formula	symmetry	system	method	remark	result	measured
YNbSi (yttrium niobium silicide)	I4/mmm, no. 139	(100) slab, 7.9 Å thick film	HSE06 hybrid DFT	-	work function 3.49 eV	-
NaAgF₂ (sodium silver fluoride)	R-3m, no. 166	(100) slab, 13.6 Å thick film	HISS+SOC	-	calculated band gap 4.23 eV	-
MgBiO₃ (magnesium bismuth oxide)	R-3, no. 148	(11-20) slab, 5.6 Å thick film	DFT-LDA	-	calculated band gap 1.57 eV	-
cubic perovskite CaCsH₃	-	-	HSE06+BSE	-	refractive index at 589 nm with excitons 2.072	-
Mg₂HgZn₃S₆ (magnesium mercury zinc sulfide)	Cm, no. 8	neutral vacant S site (next to 1 Hg, 2 Mg and 1 Zn), 36-site supercell	GGA-PBEsol	-	calculated widest gap near the Fermi level 2.022 eV; calculated gap between filled and empty levels 2.022 eV	-
B8 AlP	-	Re on the Al site, 1 out of 24	SOGGA	-	density of states within about 0.4 eV of the Fermi level 0.246 states/eV per atom	-
TiIrSi (titanium iridium silicide)	P-6m2, no. 187	-	HSE06 hybrid DFT	-	elastic constant C33 370.9 GPa; elastic constant C44 75.86 GPa; Poisson's ratio (Hill average) 0.320; longitudinal speed of sound in a polycrystal 5.884 km/s; transverse speed of sound in a polycrystal 3.029 km/s; elastic Debye temperature 417.3 K	-
La₂Cu₂O₅ (lanthanum copper oxide)	Pbam, no. 55	(100) slab, 10.8 Å thick film	r²SCAN+SOC	-	work function 3.38 eV	-
PtSe₂ (platinum selenide)	R-3m, no. 166	atomically thin sheet, 3 ML	HSE12s	-	calculated smallest direct gap 1.474 eV	-
InZr₄C₂S (11-20) surface	P-6m2, no. 187	8.4 Å thick film	r2SCAN meta-GGA	-	work function 3.07 eV	-
intermetallic TaMo₇	R-3m, no. 166	vanadium on the Mo site (site 2 of 4), 1 out of 28	GGA-PBEsol	-	density of states within about 0.4 eV of the Fermi level 0.517 states/eV per atom	-
HfSn3S8	Pm	neutral S vacancy (site 4 of 8), 24-atom cell, from the pure elements	optB88-vdW	doubtful: it includes the strain energy of another functional's geometry	formation energy 1.64 eV	-
Ta5Mo	P-3m1	-	HISS	-	density of states within about 0.4 eV of the Fermi level 0.810 states/eV per atom	-
intermetallic Mg₃PtAu₂ (110) surface	P4/mmm, no. 123	9.0 Å thick film	r²SCAN+SOC	doubtful	density of states within about 0.2 eV of the Fermi level 0.383 states/eV per atom	-
ordered Ba₀.₇₅Ca₀.₂₅	Fm-3m, no. 225	neutral vacant Ca site, 32-site supercell	r2SCAN meta-GGA	-	density of states within about 0.4 eV of the Fermi level 1.492 states/eV per atom	-
SnGeS3	P21/c	-	r²SCAN+rVV10	-	calculated widest gap near the Fermi level 1.633 eV; calculated gap between filled and empty levels 1.633 eV	band gap 2.23 eV
CuAl2-type Sn₂Fe	-	-	mBEEF	not the ground state	magnetic moment 0.70 μB/atom	-
intermetallic TaW₅Mo₂	I4/mmm, no. 139	neutral W-on-Mo antisite, 32-atom supercell, elemental reference states	HSE06 hybrid DFT	doubtful: it includes the strain energy of another functional's geometry	formation energy -0.02 eV	-
SrCuO₂ (strontium copper oxide)	Cmcm, no. 63	(100) slab, 8.9 Å thick film	GGA-PBEsol	-	density of states within about 0.2 eV of the Fermi level 0.256 states/eV per atom	-
La₂SnSe₅ (lanthanum tin selenide)	Pbam, no. 55	-	DFT-LDA	-	calculated band gap 0.00 eV	La2SnSe5 (phase not stated): optical gap 1.65 eV
Mg₂VI₆ (magnesium vanadium iodide)	P-31m, no. 162	-	rVV10	-	magnetic moment 0.33 μB/atom	-
ZrSrSbAsO₈	Cm, no. 8	-	SevenNet-l3i5+D3(BJ) (machine-learned potential)	-	volume 15.7 Å³/atom	-
CaIrFeGe2	I-4m2	-	PBEsol+DMFT	-	largest lasting moment of a d shell in the paramagnet 1.366 μB; largest instantaneous moment of a d shell 2.107 μB	-
TaMo₄S₁₀ (tantalum molybdenum sulfide)	Cm, no. 8	neutral vacant S site (site 5 of 10), 30-atom supercell, elemental reference states	r²SCAN+SOC	doubtful: it includes the strain energy of another functional's geometry	formation energy 3.00 eV	-